Simulation summary

[DFT-PBE] NaB3O5 (space group P21/c): formation energy = -2.39 eV per atom; vs measured: formation enthalpy -2299.1 kJ/mol (monoclinic, 298 K)
[G₀W₀@HSE06] perovskite neodymium scandate, r²SCAN-relaxed geometry (remark: 4f levels left out): calculated band gap = 7.36 eV; vs measured: NdScO3 (Pnma): band gap 5.52 eV (film, ellipsometry)
[SCAN] ScF3 (space group Pm-3m): formation energy = -4.28 eV per atom; vs measured: formation enthalpy -1629.2 kJ/mol (298 K)
[DFT-r2SCAN] orthorhombic HgGdCsSe3 (space group Cmcm): lattice constant a = 4.307 Å, lattice constant b = 16.107 Å, lattice constant c = 11.180 Å; vs measured: a = 4.276, b = 15.877, c = 11.114 Å (153 K, diffraction, on the paper's own axes)
[LAK] scheelite-type calcium molybdate (space group I41/a): formation energy = -2.84 eV per atom; vs measured: formation enthalpy -2.691 eV/atom (298 K)
[vdW-DF-cx] antifluorite potassium oxide (space group Fm-3m): formation energy = -1.13 eV per atom; vs measured: formation enthalpy -1.261 eV/atom (298 K)
[revPBE] monoclinic Tl2TeI6 (space group P21/c) (remark: it relaxed far from the starting structure): lattice constant a = 8.334 Å, lattice constant b = 10.055 Å, lattice constant c = 14.709 Å, cell angle β = 126.02 degrees; vs measured: a = 7.765, b = 8.174, c = 13.756 Å (X-ray powder diffraction, on the paper's own axes)
[DD-RSH-CAM with spin-orbit coupling] indium vanadate-III, r²SCAN-relaxed geometry: calculated least direct gap = 6.37 eV
[revPBE] orthorhombic bismuth oxyiodate (space group Pca21): calculated band gap = 2.63 eV; vs measured: optical gap 3.13 eV (orthorhombic, powder, 298 K, indirect, UV-vis diffuse reflectance)
[PET-OMATPES (a learned potential that was trained on r²SCAN), at its own relaxed structure and not DFT's] calcite-type nickel carbonate: volume = 8.9 Å³ per atom; vs measured: volume 8.98 Å³/atom (diffraction)
[r²SCAN+rVV10, harmonic] 2H-tin disulfide (remark: without LO-TO splitting): highest zone-center phonon = 344 cm⁻¹; vs measured: highest zone-centre phonon 339 cm⁻¹ (single crystal, room-temperature far-infrared reflectivity)
[vdW-DF2] SbF3 (space group Ama2): lattice constant a = 7.306 Å, lattice constant b = 7.555 Å, lattice constant c = 5.011 Å; vs measured: a = 7.26, b = 7.46, c = 4.95 Å (diffraction, on the paper's own axes)
[BLYP] hexagonal Pb3Sc5 (space group P63/mcm): magnetic moment = 0.00 μB per atom
[LC-ωPBE] orthorhombic KInTe2O6 (space group Pnma), r²SCAN-relaxed geometry: calculated least direct gap = 9.15 eV
[optB86b-vdW] β-HfB2O5: bulk modulus = 231 GPa; vs measured: bulk modulus 223 GPa (single crystal, synchrotron single-crystal X-ray diffraction in a diamond anvil cell)
[BLYP] orthoferrite TmFeO3: static dielectric constant = 66.7
[AM05] perovskite lanthanum rhodate: calculated band gap = 0.54 eV; vs measured: band gap 1.6 eV
[DFT-r2SCAN] m-gallium telluride: lattice constant a = 18.209 Å, lattice constant c = 10.810 Å, cell angle β = 107.36 degrees; vs measured: a = 17.404, b = 4.077, c = 10.456 Å (on the paper's own axes)
[DFT (LDA)] orthorhombic Sn3ZnCs2Se8 (space group P212121): formation energy = -0.64 eV per atom
[DFT-HSE06] tetragonal Fe2Ge3 (space group P-4c2): lattice constant a = 5.725 Å, lattice constant c = 9.111 Å; vs measured: a = 5.599, c = 8.953 Å (single crystal, 298 K, single-crystal X-ray diffraction)
[PBE+U] cubic barium nickel tungstate (space group Fm-3m): longitudinal speed of sound = 5.37 km/s, transverse speed of sound = 2.97 km/s, Debye temperature = 411 K
[HSEsol] BaPd(IO3)4 (space group P1): formation energy = -0.69 eV per atom
[AM05] tetragonal lanthanum oxychloride (space group P4/nmm): lattice constant a = 4.082 Å, lattice constant c = 6.890 Å; vs measured: a = 4.119, c = 6.883 Å (PbFCl type)
[vdW-DF-cx] SrAl2O4 (space group P21): lattice constant a = 5.182 Å, lattice constant b = 8.813 Å, lattice constant c = 8.421 Å, cell angle β = 93.57 degrees; vs measured: a = 8.444, b = 8.822, c = 5.16 Å (298 K, powder diffraction, on the paper's own axes)
[r²SCANh] D88 pentatitanium trisilicide: magnetic moment = 0.00 μB per atom
[BEEF-vdW] PrB6 (space group Pm-3m): formation energy = -0.48 eV per atom
[DD-r²SCANH with spin-orbit coupling] tetragonal scheelite bismuth vanadate, r²SCAN-relaxed geometry: calculated least direct gap = 3.43 eV
[DFT-PBEsol] tetragonal tin monoxide: volume = 17.2 Å³ per atom; vs measured: volume 18.13 Å³/atom (296 K, diffraction)
[HSE06+D3] Ru2Si3 (space group Pbcn): calculated band gap = 1.12 eV; vs measured: band gap 0.7 eV (orthorhombic, resistivity vs temperature)
[revPBE] orthorhombic EuLiPSe4 (space group Ama2): lattice constant a = 9.375 Å, lattice constant b = 10.307 Å, lattice constant c = 8.655 Å; vs measured: a = 10.559, b = 10.415, c = 6.492 Å (crystal structure refinement, on the paper's own axes)
[vdW-DF2] chalcopyrite silver indium telluride: lattice constant a = 6.791 Å, lattice constant c = 13.386 Å; vs measured: a = 6.43, c = 12.59 Å (chalcopyrite)
[vdW-DF-cx] chalcopyrite CuGaS2 (space group I-42d): calculated band gap = 0.80 eV; vs measured: band gap 2.43 eV (chalcopyrite, 300 K)